Computed values

When CaCd2Ga2N4 in Cm is calculated with PBEsol, the volume is 13.7 Å³ per atom.
We ran GFN1-xTB (tight binding) on GaAl5P6 in No. 115 (at 1 GPa) and found that its volume is 21.3 Å³ per atom.
When zinc-blende AlAs in F-43m (-2% biaxial strain in the (111) plane) is calculated with PBEsol, the volume is 22.3 Å³ per atom. When unstrained AlAs (F-43m) is measured, the volume is 22.67 Å³/atom (diffraction).
When KGaGeS4 in No. 82 is calculated with r2SCAN+D3(BJ), the volume is 25.2 Å³ per atom.